At the PBEsol level, half-Heusler MgLiAs (remark: without LO-TO splitting) shows a highest zone-center phonon of 326 cm-1.

Experiment gives Al4C3 (R-3m) at ambient pressure a volume of 11.42 Å³/atom (diffraction). According to PBEsol, rhombohedral aluminum carbide (P = 8 GPa) has a volume of 11.0 Å³/atom.

According to GFN1-xTB (tight binding), B3N2As in #119 ((001) plane strained biaxially by -1.6%) has an energy relative to the unstrained cell of 7.788 meV/atom and a mean in-plane stress, positive in tension of -9.698 GPa.

According to LDA, BN in P-6m2 (-3% biaxial strain in the (0001) plane) has an energy relative to the unstrained cell of 59.82 meV/atom and a mean in-plane stress, positive in tension of -39.56 GPa.